Simulation summary

HSE06 predicts that BaIn2Se4 (space group I422) has a computed minimum direct band gap of 2.85 eV. In the lab, BaIn2Se4 (Fddd) shows a band gap of 2.62 eV (single crystal, 11 K, optical energy gap).

HSE06 predicts that K2PbCl6 (space group P21/c) has a computed minimum direct band gap of 2.76 eV.

HSE06 predicts that AgI (space group P-3m1) has a computed minimum direct band gap of 2.56 eV. In experiments on AgI (P63mc), the band gap is 2.8 eV.

HSE06 gives Cs2PtI5 (space group P4/mmm) a computed minimum direct band gap of 1.10 eV.

HSE06 predicts that Li4Cu2S3 (space group P-1) has a computed minimum direct band gap of 2.66 eV.

HSE06 gives CsTiBO4 (space group P63mc) a computed minimum direct band gap of 5.64 eV.

HSE06 gives Th2PaO6 (space group P-3m1) a computed minimum direct band gap of 1.73 eV and a ρ of 10.23 g/cm3.

HSE06 gives RhAsS (space group P2_13) a computed minimum direct band gap of 2.25 eV.